Compound, Symmetry, System, Method, Remark, Result, expt.
Zr-Fe-Cd compound Zr6FeCd5, Immm, -, WC, -, electronic density of states near the Fermi level (within about 0.4 eV) 0.825 states/eV per atom, -
Zn4Hg2S5Se, P3m1, -, PET-OMat-S (machine-learned potential), -, wavenumber of the lowest-lying optical phonon at the Brillouin zone centre (negative if imaginary) 16.94 cm^-1, -
plutonium silicide (Pu5Si3), I4/mcm, -, r²SCAN, -, magnetization M 3.62 μB/atom, -
KScSiSe2S2, P21, in the KYSiSe2S2 lattice, HSEsol, -, calculated E_g 2.88 eV, -
C8H12N4, P-1, at 1 GPa, r²SCAN+D3(BJ), -, a-axis length 5.094 angstrom; lattice constant b 5.904 angstrom; c-axis lattice parameter 7.210 angstrom; mass density 1.326 g/cc; nearest-neighbor distance averaged over all atoms 1.141 angstrom; d_min(C–first shell) 1.086 angstrom, "C8H12N4 (P-1): a = 5.422, b = 6.157, c = 7.628 Å (183 K, X-ray diffraction, on the paper's own axes)"
K2TlAs, Amm2, -, HSE06, -, V/N 36.7 Å^3/atom, -
Hf4Se2TeS5, Cm, -, SCAN+rVV10, doubtful, orientationally averaged effective hole mass (harmonic average) 0.306 m₀, -
V2MoNi, P4/mmm, at 3 GPa, PBEsol, -, V/N 12.7 Å^3/atom, -
lead mercury zinc selenide (PbHg2ZnSe4), R3m, -, HSE06, -, "calculated direct gap E_g,dir 0.880 eV", -
gallium bismuth sulfide (GaBiS4), Cmmm, -, WC, -, ΔH_f -0.08 eV atom⁻¹, -
Ta-Rh compound TaRh, P21/m, -, LDA, -, electronic density of states near the Fermi level (within about 0.2 eV) 0.664 states/eV per atom; ⟨v_F⟩ 4.708 10⁵ m/s, -
U4Te3O4, I4/mmm, "+4.5% uniaxial strain along [001], other dimensions held", optPBE-vdW, -, magnetization M 0.91 μB/atom, -
vanadium telluride (VTe2), P63mc, (0001) plane strained biaxially by +2.25%, vdW-DF2, -, magnetization M 0.41 μB/atom, -
Cu-Fe-Pb compound CuFePb, P4/nmm, -, PBEsol, -, wavenumber of the lowest-lying optical phonon at the Brillouin zone centre (negative if imaginary) 65.23 cm^-1, -
Au-Cd compound Au3Cd, I4/mmm, +1% strain applied along the [110] axis, PBEsol, -, V/N 17.5 Å^3/atom, unstrained Au3Cd (P4/mmm): volume 17.46 Å³/atom (diffraction)
Ta-W-Mo compound Ta2W4Mo, R-3m, -, PET-OMat-S (machine-learned potential), without LO-TO splitting, top zone-centre optical mode 227 cm^-1, -
BaAl2ZrO6, R32, on the lattice of BaAl2TiO6, MS1, -, conduction-band effective mass 1.55 m₀, -
indium gallium telluride (InGa2Te3), C2/m, -, PET-OMAD-S+D3(BJ) (machine-learned potential), -, ΔH_f -0.24 eV atom⁻¹, -
Hf3TaCu4, P4/mmm, -, AM05, -, electronic density of states near the Fermi level (within about 0.2 eV) 1.160 states/eV per atom, -
Fe-Co-Al compound FeCoAl2, I41/amd, -, LDA, -, MCA energy (positive for easy-axis anisotropy) -0.003 meV atom⁻¹; K_MCA (> 0 for an easy axis) -0.042 MJ/m³; orbital magnetic moment μ_L of the most magnetic species 0.024 μ_B; total energy with respect to the P4/mmm configuration with 33% unlike-atom pairs -2.239 meV atom⁻¹; isotropic Poisson ratio (VRH) 0.245; longitudinal wave velocity of the polycrystalline aggregate 7.691 km/s, -
Si4GeSSe9, Cm, -, rev-vdW-DF2, -, V/N 21.7 Å^3/atom, -
tungsten titanium oxide (WTiO4), I41md, -, PBEsol+DMFT, -, largest local d moment surviving at long times in the paramagnet 0.073 μ_B; largest instantaneous d-shell magnetic moment 1.220 μ_B; quasi-particle mass in units of the bare band mass 1.054, -
gadolinium nickel aluminum germanide (Gd2Ni8AlGe), Immm, -, HSE06, -, electronic density of states near the Fermi level (within about 0.4 eV) 0.394 states/eV per atom; DOS spin polarization near E_F 6.54 %; largest local magnetic moment (spin contribution) 7.152 μ_B, -
scandium bromide (ScBr3), P63/m, -, r²SCAN, -, elastic tensor component C33 98.23 GPa; elastic tensor component C44 4.92 GPa; isotropic Poisson ratio (VRH) 0.217, -
BiSF, Pnma, -, r²SCAN+D3(BJ), -, bulk modulus B 50 GPa, -
Ga6TeSSe, Cm, -, PET-OMat-S (machine-learned potential), -, bulk modulus B 26 GPa, -
potassium iridium telluride (KIrTe2), P-3m1, -, PBEsol, -, ΔH_f -0.52 eV atom⁻¹, -
cesium indium bismuth iodide (Cs2InBiI6), Fm-3m, (111) plane strained biaxially by +3%, r²SCAN, -, V/N 51.0 Å^3/atom, -
Li4Hf2Se5S, Pm, -, HSEsol, -, "calculated direct gap E_g,dir 1.583 eV; median of the optical transition energies 5.703 eV", -
Ba3Sr3Pb2SiGe3, C2, -, SevenNet-0 (machine-learned potential), without LO-TO splitting, top zone-centre optical mode 211 cm^-1, -
Ag-Cu compound AgCu8, P-31m, -, PET-OMat-S (machine-learned potential), -, bulk modulus B 133 GPa, -
zinc titanium oxide (ZnTiO3), R-3, -, evGW@r²SCAN, -, "calculated direct gap E_g,dir 5.505 eV", "ZnTiO3 (r-ZnTiO3, R-3): optical gap 3.28 eV (assigned to this phase in a multiphase sol-gel powder, DR UV-vis)"